| Formula | Symmetry | Case | Functional | Remark | Result | experiment |
|---|---|---|---|---|---|---|
| AlGaMgO4 | Imma, no. 74 | under uniaxial strain of -0.8% in the [100] direction | PBEsol | - | volume 9.9 Å³ per atom | - |
| GaInFeO4 | R3m, no. 160 | - | PBE | not the ground state | density 5.894 g/cm³; mean distance to the nearest neighbour 2.010 Å; lattice constant a 3.364 Å; lattice constant c 26.24 Å; mean distance from the Fe site to its 5 nearest neighbours 2.110 Å | - |
| MoW3S3Se5 | P3m1, no. 156 | - | CHGNet 0.3.0+D3(BJ) (machine-learned potential) | - | volume 18.9 Å³ per atom | - |
| B3 MgTe | - | - | PBE | - | shear modulus (Hill average) 12.52 GPa; Young's modulus (Hill average) 33.44 GPa; energy relative to the wurtzite structure 0.99 meV/atom | - |
| InB5N6 | P-6m2, no. 187 | - | r²SCAN+D3(BJ) | doubtful | density of states within about 0.4 eV of the Fermi level 0.075 states/eV per atom | - |
| marcasite-type RuSb2 | Pnnm, no. 58 | - | r²SCAN+rVV10 | - | elastic Debye temperature 377.9 K | Debye temperature 359 K (single crystal, calorimetric, specific heat) |
| AlW | P4/mmm, no. 123 | - | WC | - | density of states within about 0.2 eV of the Fermi level 0.568 states/eV per atom; mean Fermi velocity 7.423 10⁵ m/s | - |
| InScY2N4 | P2/m, no. 10 | -0.8% (001) biaxial strain | r²SCAN | - | hole mass (harmonic mean over directions) 0.473 m_e | - |
| ZrTaCSi | R3m | - | revTPSS | - | density of states within about 0.2 eV of the Fermi level 0.596 states/eV per atom; mean Fermi velocity 4.349 10⁵ m/s | - |
| Y5AsSe3Te3 | P3m1 | on the lattice of Bi5AsSe3Te3 | PBE+D3(BJ) | - | mean distance to the nearest neighbour 2.904 Å; mean distance from the Y site to its first shell of neighbours 3.062 Å | - |
| Pb3C2Ge | P3m1, no. 156 | - | PET-OMAD-S (machine-learned potential) | - | shear modulus (Hill average) 19.62 GPa; Young's modulus (Hill average) 53.16 GPa; elastic constant C11 93.33 GPa; elastic constant C12 42.69 GPa; elastic constant C13 42.23 GPa; elastic constant C33 109.0 GPa | - |
| PtS2 | P-3m1, no. 164 | +2% (0001) biaxial strain | GFN1-xTB (tight binding) | - | lowest optical phonon at the zone centre (negative if imaginary) -197.9 cm⁻¹ | - |
| MnCd4Te5 | Imm2, no. 44 | - | MACE-MPA-0 (machine-learned potential) | without LO-TO splitting | top optical phonon 171 cm⁻¹ | - |
| NaH2PO3Te | Cm, no. 8 | - | MACE-MPA-0 (machine-learned potential) | doubtful: it relaxed to a cell whose proportions differ from the given one's by over 8% | lowest optical phonon at the zone centre (negative if imaginary) 67.93 cm⁻¹ | - |
| NaCrSe2 | R-3m | +2% biaxial strain in the (0001) plane | r²SCAN | - | strain normal to the (0001) plane -1.492 % | - |
| VMnO4 | Cmmm, no. 65 | - | PBE | - | energy of formation -2.05 eV per atom | - |